At the DFT (PBEsol) level, Cl4 I2 Rb2 Te1 (I4/m) shows a volume of 35 Å³ per atom.

According to HSE06+D3(BJ), O2 Pd1 (P6<sub>3</sub>mc) (biaxially strained by +1.5% in the (0001) plane) has a computed smallest direct gap of 2.844 eV.

At the DFT (PBEsol) level, Co2 Ga1 Ru1 (Fm-3m) shows a net moment of 1.0 μB per atom.

At the DFT (LDA) level, MoIr3 (P63/mmc) (+1.5% biaxial strain in the (0001) plane, other dimensions held) shows a density of states within about 0.2 eV of the Fermi level of 0.584 states/eV per atom.

At the DFT (r2SCAN) level, Cu2ZnSiO4 (C2/m) shows a lattice constant a of 11.36 Å, a lattice constant b of 2.815 Å, a lattice constant c of 5.222 Å, a density of 5.713 g/cm³, a mean distance to the nearest neighbour of 1.837 Å and a β of the conventional cell of 98.06 °.

According to DFT (PBEsol), hexagonal FeGe has an energy of formation of -0.2 eV per atom.

According to hybrid DFT (HSE06), Rb2CrH5 (P4/mmm) (remark: not the ground state) has a lattice constant a of 6.293 Å, a lattice constant c of 3.675 Å, a density of 2.601 g/cm³, a mean distance to the nearest neighbour of 2.047 Å and a mean distance from Rb to its 10 nearest neighbours of 2.970 Å.

At the MACE-MPA-0 (machine-learned potential) level, Al1 Hf2 In1 (I-4m2) shows a shear modulus (Hill average) of 45.58 GPa, a Young's modulus (Hill average) of 120.0 GPa, an elastic constant C11 of 149.7 GPa, an elastic constant C12 of 133.1 GPa, an elastic constant C13 of 57.24 GPa and an elastic constant C33 of 187.0 GPa.

According to DFT (LDA), Cs1 S1 Sb1 Te1 (R3m) has a hole mass (harmonic mean over directions) of 0.493 m_e, a shear modulus (Hill average) of 19.84 GPa, a Young's modulus (Hill average) of 50.68 GPa, an elastic constant C11 of 62.51 GPa and an elastic constant C12 of 20.05 GPa.

According to MACE-MPA-0 (machine-learned potential), C2 Nb1 Ta2 (R-3m) has an energy of formation of -0.7 eV per atom.

At the DFT (r2SCAN) level, Cs1 I6 Lu1 Rb2 (R3) shows a density of 3.855 g/cm³, a mean distance to the nearest neighbour of 3.205 Å, a lattice constant a of 8.985 Å, a lattice constant c of 22.92 Å and a mean distance from the Lu site to its 6 nearest neighbours of 2.996 Å.

According to hybrid DFT (HSE06), CsCl-type NiMn (remark: without LO-TO splitting) has a top optical phonon of 256 cm⁻¹.

At the G0W0+BSE level, F1 Sc1 Se1 (C2/m) (biaxially strained by +0.75% in the (001) plane) shows a binding energy of the lowest direct exciton of 0.347 eV and a refractive index at 589 nm with excitons of 2.541.

At the HSE06+D3 level, Au2 C2 N2 O1 S1 (Pm) (biaxially strained by +2% in the (001) plane) shows a computed smallest direct gap of 3.382 eV.

At the DFT (PBEsol) level, Br6 Li2 P1 Tl1 (R-3) shows a mean electron mass of 0.57 electron masses.

At the hybrid DFT (HSE06) level, Co3 Ga1 Mg2 (R-3m) (biaxially strained by -2% in the (0001) plane) shows a density of states within about 0.2 eV of the Fermi level of 0.200 states/eV per atom, a spin polarisation near the Fermi level of 28.01 % and a largest spin moment on one atom of 2.013 μB.

According to DFT (PBEsol), B1 Mg2 Pt4 Zn2 (I4/mmm) has a volume of 14 Å³ per atom.

According to hybrid DFT (HSE06), C1 N1 (Pnnm) has a longest distance from C to its first shell of neighbours of 1.583 Å.

At the PBEsol+DMFT level, LaNi2P2 (I4/mmm) (+1% biaxial strain in the (001) plane) shows a largest lasting moment of a d shell in the paramagnet of 0.033 μB, a largest instantaneous moment of a d shell of 0.983 μB and a mass enhancement of the quasiparticles of 1.184.

At the OFR2 level, Cu3NbSe3Te (R3m) shows a computed smallest direct gap of 1.694 eV.

At the hybrid DFT (HSE06) level, Ag1 Ca1 Ga1 Te3 (Cm) shows a computed smallest direct gap of 1.061 eV.

At the DFT (PBEsol) level, Al1 Ge2 O7 Sc1 (C2) (remark: doubtful) shows a hole mass (harmonic mean over directions) of 3.598 m_e.

According to DFT (r2SCAN), Hf2TaNbGe2 (Immm) (+1.5% shear strain between [001] and [010]) (remark: without LO-TO splitting) has a top optical phonon of 281 cm⁻¹.

According to DFT (PBEsol), Ca4 Cu1 Zn1 (P4/mmm) has an elastic constant C33 of 44.32 GPa, an elastic constant C44 of 15.87 GPa, a Drude plasma energy (mean over directions) of 4.169 eV, a Drude plasma energy (in the basal plane) of 4.127 eV, a Drude plasma energy (along c) of 4.251 eV and a resistivity times mean free path, ρλ (mean over directions) of 14.67 10⁻¹⁶ Ω m².

At the DFT (PBEsol) level, Al4 Ga2 La1 Zn1 (P4/mmm) shows a resistivity at 300 K of 18 μΩ cm.

At the TASK level, Ra3 S4 Sr1 (Cmmm) (remark: doubtful) shows a mean electron mass of 0.47 electron masses.

At the PET-MAD-S 1.6 (machine-learned potential) level, Ag1 F6 Fr2 Ga1 (Fm-3m) (biaxially strained by -1.5% in the (111) plane) shows an energy relative to the unstrained cell of 1.425 meV/atom and a mean in-plane stress, positive in tension of -1.024 GPa.

According to hybrid DFT (HSE06), NiSnF6 (R-3) has a lattice constant a of 5.303 Å, a lattice constant c of 13.77 Å, a density of 4.327 g/cm³, a mean distance to the nearest neighbour of 1.974 Å, a shortest distance from Sn to its first shell of neighbours of 1.969 Å and a longest distance from Sn to its first shell of neighbours of 1.969 Å. Experiment gives it a = 5.152, c = 13.763 Å (diffraction).

At the DFT (r2SCAN) level, Ge1 Pd1 (P4/nmm) shows a resistivity times mean free path, ρλ (in the basal plane) of 18.43 10⁻¹⁶ Ω m² and a resistivity times mean free path, ρλ (along c) of 14.03 10⁻¹⁶ Ω m².

At the BEEF-vdW level, Ag2 Ru1 Zr1 (I4/mmm) shows an energy of formation of -0.1 eV per atom.

At the rev-vdW-DF2 level, Ag1 F6 K1 Pt1 (P312) (using the RbAgPtF<sub>6</sub> cell parameters) shows a computed smallest direct gap of 2.173 eV.

At the DFT (PBEsol) level, O8 P1 Sr3 V1 (R3m) (at p = 2.5 GPa) shows a volume of 13 Å³ per atom.